## MgIr2Al in Fm-3m
DFT-PBEsol results
intrinsic resistivity at 300 K: 2.2 uOhm cm

## cubic ReO3 in Pm-3m
DFT-PBEsol results
intrinsic resistivity at 300 K: 5.2 uOhm cm
experiment: resistivity = 9.2 μΩ cm (295 K)

## MgPt4AlSi in P4/mmm
DFT-r2SCAN results
intrinsic resistivity at 300 K: 4.7 uOhm cm

## C49 ZrSi2
DFT-r2SCAN results
intrinsic resistivity at 300 K: 17.0 uOhm cm
experiment: resistivity = 35 μΩ cm

## MoBeB in P-6m2
DFT-r2SCAN results
intrinsic resistivity at 300 K: 8.7 uOhm cm

## WAlB in Cmcm
DFT-r2SCAN results
intrinsic resistivity at 300 K: 19.8 uOhm cm

## InPb in P4/nmm
DFT-r2SCAN results
intrinsic resistivity at 300 K: 26.2 uOhm cm

## CsIr2As2 in I4/mmm
DFT-r2SCAN results
intrinsic resistivity at 300 K: 28.5 uOhm cm

## LaCuAl3 in I4mm
DFT-PBEsol results
intrinsic resistivity at 300 K: 13.4 uOhm cm

## CaNi2Si2 in I4/mmm
DFT-r2SCAN results
intrinsic resistivity at 300 K: 13.2 uOhm cm

## rock-salt YP
DFT-r2SCAN results
intrinsic resistivity at 300 K: 34.6 uOhm cm

## OsIr3Al4 in Im-3m
DFT-r2SCAN results
intrinsic resistivity at 300 K: 1.8 uOhm cm

## ZrTeSe in P-3m1
DFT-PBEsol results
intrinsic resistivity at 300 K: 75.0 uOhm cm

## ZrReSi in P-62m
DFT-PBEsol results
intrinsic resistivity at 300 K: 42.7 uOhm cm

## MgAuSb in F-43m
DFT-r2SCAN results
intrinsic resistivity at 300 K: 27.0 uOhm cm

## Pd3In in Pmmn
DFT-r2SCAN results
intrinsic resistivity at 300 K: 5.5 uOhm cm